Computed values

formula, space group, case, functional, mean atomic volume [Å3/atom], measured
In2Ga2Sb3As, R3m, -, DFT-r2SCAN, 30.3, -
WC-type niobium nitride, -, +1% equibiaxial strain in (0001), DFT-PBEsol, 10.8, unstrained NbN (P-6m2): volume 10.44 Å³/atom (diffraction)
CdCuAl4O8, F-43m, -1% equibiaxial strain in (001), DFT-PBE, 10.3, -
PbCdSSe, R3m, +3% biaxial strain in the (11-20) plane, DFT-PBEsol, 24.6, -
CaNiO2, R-3m, -, DFT-PBE, 11.3, -
Ge3C, P2/m, -, DFT-r2SCAN, 17.5, -
TiSiCSn, Pmm2, -, DFT-PBE, 17.6, -
NaAsS2, R-3m, at a pressure of 4.5 GPa, MACE-MPA-0 (machine-learned potential), 19.1, NaAsS2 (P21/c) at ambient pressure: volume 23.13 Å³/atom (diffraction)
ordered WSe0.5Te1.5, P3m1, +2.4% equibiaxial strain in (0001), DFT (LDA), 23.5, -
cotunnite (lead(II) chloride), -, -, DFT-PBEsol, 25.5, volume 25.91 Å³/atom (diffraction)
NiAgIn2, C2/m, -, DFT-PBEsol, 19.3, -
anatase (titanium dioxide), -, uniaxially strained by +1% along [001], rigid-ion Morse (force field), 11.5, unstrained TiO2 (I41/amd): volume 11.36 Å³/atom (diffraction)
LiMg2Mn3O8, R3m, at a pressure of 5 GPa, DFT-PBEsol, 9.5, -
SnCdO2, P4mm, -, PBE+D3(BJ), 17.0, -
Ti3Ta2Rh4Cu, P4mm, -, MACE-MPA-0 (machine-learned potential), 15.2, -
Cd8SSeTe6, Pmm2, +0.5% equibiaxial strain in (100), PET-OMAD-S (machine-learned potential), 32.3, -
ordered Cd0.375Zn0.625S, P3m1, uniaxially strained by +1% along [1-100], Stillinger-Weber (force field), 21.6, -
Cd3MnAs2I2, P3m1, ferromagnetic (10-10) planes stacked antiferromagnetically, DFT-PBEsol, 31.8, -
Li2HfWO6, R3, -, SevenNet-0 (machine-learned potential), 11.1, -
ordered In0.5Ga0.5P, P3m1, -0.8% equibiaxial strain in (0001), GFN1-xTB (tight binding), 23.8, -
alpha-aluminum oxide, -, -2.4% equibiaxial strain in (0001), MACE-MPA-0 (machine-learned potential), 8.4, unstrained Al2O3 (R-3c): volume 8.49 Å³/atom (diffraction)
CuZr2, I4/mmm, -, MACE-MPA-0 (machine-learned potential), 19.6, volume 19.33 Å³/atom (diffraction)
iron, I4/mmm, +2.4% equibiaxial strain in (001), MACE-MPA-0 (machine-learned potential), 10.6, "unstrained Fe (Im-3m): volume 11.64 Å³/atom (10 K, diffraction)"
Sb2TaReO8, I-4, -, DFT-PBE, 13.2, -